DFT results

Formula	Space group	System	Functional	Volume [Å3/atom]	observed
hcp Al	P6$_{3}$/mmc	-	EAM (force field)	17	Al (Fm-3m): volume 16.60 Å³/atom (diffraction)
hexagonal NbHfCS	P$\bar{6}$m2	-	r2SCAN	14	-
rhombohedral Mn$_{2}$PdCo	R$\bar{3}$m	-	BEEF-vdW	14	-
tetragonal PtCsFrH$_{2}$	I4mm	1 + 1 superlattice	HSE06	28	-
tetragonal Ni$_{6}$PdCoGe$_{4}$	P4mm	1 + 1 superlattice	PET-OMat-S (machine-learned potential)	13	-
monoclinic PdCoGe$_{2}$	P2$_{1}$/c	2 + 2 superlattice	r2SCAN	14	-
CoPtO$_{2}$ delafossite	-	-	PBEsol	10	-
monoclinic RhNa$_{2}$SbSe$_{4}$	P2/m	1 + 1 superlattice	BEEF-vdW	24	-
Ti2Fe3As2	R3m	-	PBEsol	13	-
tetragonal Pd$_{2}$CaGeSi	P4/nmm	-	HSE06	18	-
2H-CuScO$_{2}$	P6$_{3}$/mmc	-	MACE-MPA-0 (machine-learned potential)	13	volume 12.79 Å³/atom (300 K, diffraction)
monoclinic ZnMgPN$_{3}$	Cm	2 + 2 superlattice	r2SCAN	11	-
cubic PtNiTi$_{6}$	F4$_{1}$32	2 + 2 superlattice	PBEsol	15	-
monoclinic V$_{5}$Nb$_{5}$Ta$_{2}$	P2/c	2 + 2 superlattice	PET-OMat-S (machine-learned potential)	16	-
orthorhombic SrBaCs$_{2}$Sb$_{2}$	Pmma	2 + 2 superlattice	PET-OMAD-S (machine-learned potential)	48	-
orthorhombic Sn$_{2}$Fe$_{2}$NbTaLi$_{2}$	Pmn2$_{1}$	2 + 2 superlattice	MACE-MPA-0 (machine-learned potential)	14	-